Computed values

DFT (r2SCAN) run on Ag1 Al1 Zn1 (P3m1, #156) finished: volume = 16 Å³/atom
r2SCAN+U+rVV10 run on pyrophanite (MnTiO₃) finished: volume = 11 Å³/atom; vs measured: volume 10.89 Å³/atom (diffraction)
r2SCAN+rVV10 run on ThRu3Si2 (P6/mmm) finished: volume = 16 Å³/atom
hybrid DFT (HSE06) run on BaSr3Bi2O (I4mm) finished: volume = 33 Å³/atom
DFT (r2SCAN) run on AgTaO3 (R-3c) finished: volume = 12 Å³/atom; vs measured: AgTaO3 (R3c): volume 12.10 Å³/atom (diffraction)
DFT (r2SCAN) run on S5 Sc5 Se1 (C2/m, #12) finished: volume = 20 Å³/atom
DFT (r2SCAN) run on Rh3 Te2 (Cmcm, #63) finished: volume = 18 Å³/atom; vs measured: volume 17.70 Å³/atom (diffraction)
HSE06+D3 run on W17MoSe36 (P-6m2) finished: volume = 19 Å³/atom